First-principles data

1. Ti-Rh compound Ti₃Rh₅ (Pbam, orthorhombic), Pd_Rh defect (next to 6 Rh and 6 Ti), doped with 5% palladium: PBE (remark: doubtful: the average over energy may be far from the value at the Fermi level itself, and can even change the other way) density of states within about 0.4 eV of the Fermi level 0.532 states/eV per atom
2. Mn-Ga compound MnGa₄ (Im3̄m, cubic): r2SCAN density of states within about 0.4 eV of the Fermi level 0.239 states/eV per atom, largest spin moment on one atom 1.809 μB [measured: ordered moment = 0.8 μB (cubic PtHg4 type, for Mn, 1.5 K, neutron powder diffraction)]
3. NiAs-type TiAs, (112̄0) facet, 9.0 Å thin film: PBE density of states within about 0.4 eV of the Fermi level 0.805 states/eV per atom
4. ordered NbW₀.₅Mo₀.₅S₄ (Pmm2, orthorhombic), In_Nb defect (site 2 of 2), substituted fraction x = 1/4: r2SCAN+rVV10 (remark: doubtful: the cells may differ in a second way, such as a distortion that only some of them made, so their differences needn't come from the stated change) density of states within about 0.4 eV of the Fermi level 0.215 states/eV per atom
5. niobium nitride NbN (P3̄m1, trigonal): AM05 density of states within about 0.4 eV of the Fermi level 0.314 states/eV per atom
6. Hf2Al3 (Fdd2), neutral Al vacancy (11-fold site), 30-atom cell: PBEsol density of states within about 0.4 eV of the Fermi level 0.598 states/eV per atom
7. palladium gallium arsenide Pd₅GaAs (P4/mmm, tetragonal), Cd_Ga defect, substituted fraction x = 1/4: PBEsol density of states within about 0.4 eV of the Fermi level 0.217 states/eV per atom
8. ordered Ta₀.₃₇₅Nb₀.₆₂₅N (Pm, monoclinic), Bi_Nb defect (site 1 of 5), substituted fraction x = 1/10: PBE density of states within about 0.4 eV of the Fermi level 0.232 states/eV per atom
9. ordered Hf₀.₅Zr₀.₂₅Ti₀.₂₅N (C2/m, monoclinic), Va_Ti[0] defect, supercell size: 32 atoms: PBEsol (remark: doubtful: it relaxed to a cell whose proportions differ from the given one's by over 8%) density of states within about 0.4 eV of the Fermi level 0.299 states/eV per atom
10. palladium cadmium selenide Pd₅CdSe (P4/mmm, tetragonal), Se_Cd[0] defect, supercell size: 28 atoms: r2SCAN density of states within about 0.4 eV of the Fermi level 0.471 states/eV per atom
11. SnPtSSe₃ (P3m1, trigonal), P_S defect, substituted fraction x = 1/4: r2SCAN+D3(BJ) density of states within about 0.4 eV of the Fermi level 0.146 states/eV per atom
12. Hf₂Zr₃CN₄ (Cm, monoclinic): PBEsol density of states within about 0.4 eV of the Fermi level 0.289 states/eV per atom
13. ordered Ta₀.₂₅Nb₀.₇₅As₀.₅P₀.₅ (Pmm2, orthorhombic): r2SCAN+rVV10 density of states within about 0.4 eV of the Fermi level 0.231 states/eV per atom
14. vanadium gallium silicide V₆GaSi (Pm3̄, cubic): SCAN (remark: doubtful) density of states within about 0.4 eV of the Fermi level 1.215 states/eV per atom
15. titanium molybdenum nitride TiMoN₂ (P6̄m2, hexagonal), Va_Mo[0] defect, supercell size: 36 atoms: PBE density of states within about 0.4 eV of the Fermi level 0.456 states/eV per atom
16. YRu2Si2 (I4/mmm), Al substituting for Si, 1 in 10: PBEsol density of states within about 0.4 eV of the Fermi level 0.536 states/eV per atom
17. pyrite-type PtBi₂: PBEsol density of states within about 0.4 eV of the Fermi level 0.357 states/eV per atom
18. Li-Pd-Sn compound LiPd₂Sn (Fm3̄m, cubic), Fe_Pd defect, substituted fraction x = 1/16: PBE density of states within about 0.4 eV of the Fermi level 0.433 states/eV per atom, spin polarisation near the Fermi level -6.00 %, net spin moment of the cell 1.878 μB, largest spin moment on one atom 2.136 μB
19. Hf₂CSn MAX phase, N_C defect, doped with 12.5% nitrogen: r2SCAN density of states within about 0.4 eV of the Fermi level 0.333 states/eV per atom
20. ZrTiCSe (R3m, rhombohedral), Zrᵢ[0] defect, supercell size: 28 atoms: RPBE density of states within about 0.4 eV of the Fermi level 0.437 states/eV per atom
21. titanium tin niobium sulfide TiSn₂NbS₈ (P3m1, trigonal), As_S defect (site 2 of 8), doped with 12.5% arsenic: LDA density of states within about 0.4 eV of the Fermi level 0.348 states/eV per atom
22. Ti4C3N (Pm-3m): PBEsol density of states within about 0.4 eV of the Fermi level 0.240 states/eV per atom
23. Pt-In-Al compound Pt₃In₅Al (P3m1, trigonal), Va_In[0] defect (site 2 of 5), supercell size: 36 atoms: PBEsol density of states within about 0.4 eV of the Fermi level 0.397 states/eV per atom
24. Ni-Ru-Al compound NiRu₃Al₄ (Im3̄m, cubic), Pd_Ni defect, substituted fraction x = 1/4: LDA (remark: doubtful) density of states within about 0.4 eV of the Fermi level 0.526 states/eV per atom
25. Hf₂CoNi₂PtSi₄ (Cm, monoclinic): PBE density of states within about 0.4 eV of the Fermi level 0.567 states/eV per atom, spin polarisation near the Fermi level -3.78 %, largest spin moment on one atom 0.373 μB
26. strontium aluminum silicide SrAl₂Si₂ (P3̄m1, trigonal), Srᵢ[0] defect, supercell size: 45 atoms: r2SCAN density of states within about 0.4 eV of the Fermi level 0.136 states/eV per atom
27. TiMo₃C₂N₂ (P3̄m1, trigonal), O_C defect, doped with 12.5% oxygen: r2SCAN density of states within about 0.4 eV of the Fermi level 0.367 states/eV per atom
28. PtSeTe (P3m1), neutral Pt vacancy, 27-atom cell: PBEsol density of states within about 0.4 eV of the Fermi level 0.386 states/eV per atom
29. calcium indium nitride Ca₂InN (Cmcm, orthorhombic): rev-vdW-DF2 density of states within about 0.4 eV of the Fermi level 0.278 states/eV per atom
30. body-centered cubic V: PBEsol density of states within about 0.4 eV of the Fermi level 1.574 states/eV per atom, Drude plasma energy (mean over directions) 8.431 eV, resistivity times mean free path, ρλ (mean over directions) 3.366 10⁻¹⁶ Ω m² [measured: plasma energy = 5.29 eV (from infrared Drude fit, optical)]
31. TaMoS4 (P-6m2), As substituting for S (next to 3 Ta), 25% As: LDA (remark: doubtful) density of states within about 0.4 eV of the Fermi level 0.279 states/eV per atom
32. Li-Cd-Sn compound LiCdSn (P6₃/mmc, hexagonal): WC density of states within about 0.4 eV of the Fermi level 0.370 states/eV per atom